{"formula": "BaIrGe", "sg": "P4/nmm, tetragonal", "xc": "HSE06", "cell volume per atom [Å³/atom]": 29}
{"formula": "Sr₂TlInCl₂Br₄", "sg": "Pm, monoclinic", "xc": "PET-OMAD-S (machine-learned potential)", "cell volume per atom [Å³/atom]": 33}
{"formula": "Hf₄CuGaC₂", "sg": "P6̄m2, hexagonal", "xc": "r2SCAN", "cell volume per atom [Å³/atom]": 16}
{"formula": "Ti₄NiCu", "sg": "P4/mmm, tetragonal", "xc": "PBEsol", "cell volume per atom [Å³/atom]": 14}
{"formula": "Al₅N₂PAs₂", "sg": "R3m, rhombohedral", "case": "pressurized to 2 GPa", "xc": "PBEsol", "cell volume per atom [Å³/atom]": 17}
{"formula": "half-Heusler MgCuSb", "observed": "volume 19.55 Å³/atom (diffraction)", "xc": "HISS", "cell volume per atom [Å³/atom]": 20}
{"formula": "PdNi2Ga", "sg": "P4/mmm", "xc": "HISS", "remark": "doubtful: the cell isn't fully relaxed", "cell volume per atom [Å³/atom]": 13}
{"formula": "W₂Mo", "sg": "Fmmm, orthorhombic", "xc": "optB86b-vdW", "cell volume per atom [Å³/atom]": 16}
{"formula": "RuCu", "sg": "Pmma, orthorhombic", "xc": "HSE12", "cell volume per atom [Å³/atom]": 13}
{"formula": "Pd₅Sn", "sg": "C2/m, monoclinic", "case": "(010) plane strained biaxially by -1.5%", "xc": "HSE06", "cell volume per atom [Å³/atom]": 15}
{"formula": "CoAlSi", "sg": "P4/nmm, tetragonal", "xc": "r2SCAN+rVV10", "cell volume per atom [Å³/atom]": 13}
{"formula": "Ba₃Fe₂PbO₉", "sg": "P3̄m1, trigonal", "xc": "HSE06", "remark": "not the ground state", "cell volume per atom [Å³/atom]": 13}
{"formula": "K2ZrTaO6", "sg": "Fm-3m", "xc": "MS2", "cell volume per atom [Å³/atom]": 14}
{"formula": "WSi₅C₆", "sg": "P3m1, trigonal", "xc": "LDA", "cell volume per atom [Å³/atom]": 11}
{"formula": "Ag₃SF₂", "sg": "C2/m, monoclinic", "xc": "optB88-vdW", "cell volume per atom [Å³/atom]": 16}
{"formula": "CaPtGeSi₂", "sg": "Fmm2, orthorhombic", "xc": "HISS", "cell volume per atom [Å³/atom]": 18}